{"formula": "Pb2FeNbO6", "sg": "P4/mmm", "case": "+0.8% uniaxial strain along [001]", "xc": "GGA-PBEsol", "total magnetic moment per atom [μB/atom]": 0.3}
{"formula": "tetragonal Ca2Mn2N", "sg": "#123", "xc": "AM05", "total magnetic moment per atom [μB/atom]": 0.0}
{"formula": "tetragonal TaVSe5", "sg": "#107", "case": "under 3 GPa", "xc": "PW91", "total magnetic moment per atom [μB/atom]": 0.1}
{"formula": "orthorhombic YFe6Ga6", "sg": "#71", "xc": "GGA-PBE", "total magnetic moment per atom [μB/atom]": 0.8, "experiment": "YFe6Ga6 (alloy, I4/mmm): saturation moment per atom 0.6615 μB (magnetization)"}
{"formula": "cubic VPtSi", "sg": "#216", "case": "using the VNiSi cell parameters", "xc": "GGA-PBE", "total magnetic moment per atom [μB/atom]": 0.3}
{"formula": "rhombohedral ScLaTiAlO6", "sg": "#146", "xc": "LDA", "total magnetic moment per atom [μB/atom]": 0.1}
{"formula": "hexagonal Pt4GeV", "sg": "#187", "case": "-1.2% (0001) biaxial strain", "xc": "GGA-PBEsol", "total magnetic moment per atom [μB/atom]": 0.2}
{"formula": "monoclinic HfNbV2O8", "sg": "#10", "xc": "LDA", "total magnetic moment per atom [μB/atom]": 0.2}
{"formula": "spinel cobalt orthosilicate", "case": "uniaxially strained by +1% along [001]", "xc": "GGA-PBE", "total magnetic moment per atom [μB/atom]": 0.9}
{"formula": "HfVSe4", "case": "sheet", "xc": "GGA-PBEsol", "total magnetic moment per atom [μB/atom]": 0.2}
{"formula": "orthorhombic TiV3O8", "sg": "#65", "xc": "HSE", "total magnetic moment per atom [μB/atom]": 0.2}
{"formula": "orthorhombic MnPdCoPt5", "sg": "#25", "case": "using the MnPdCoNi5 cell parameters", "xc": "GGA-PBEsol", "total magnetic moment per atom [μB/atom]": 0.4}
{"formula": "tetragonal Na4MnF7", "sg": "#119", "xc": "PBE+U", "total magnetic moment per atom [μB/atom]": 0.0}
{"formula": "cubic SrRuO3", "sg": "Pm-3m", "case": "at 5 GPa", "xc": "r2SCAN+rVV10", "remark": "doubtful: the run may have ended in a false, metastable or unconverged electronic or spin state", "total magnetic moment per atom [μB/atom]": 0.0, "experiment": "SrRuO3 (orthorhombic distorted perovskite (GdFeO3 type), Pnma) at ambient pressure: saturation moment per atom 0.28 μB (high-field magnetization)"}
{"formula": "Heusler MnPd2Sb", "case": "uniaxially strained by +1.6% along [001]", "xc": "LDA", "total magnetic moment per atom [μB/atom]": 1.0, "experiment": "unstrained MnPd2Sb (Fm-3m): saturation moment per atom 1.1 μB (powder)"}
{"formula": "VSnSSe3", "case": "sheet", "xc": "revPBE", "total magnetic moment per atom [μB/atom]": 0.1}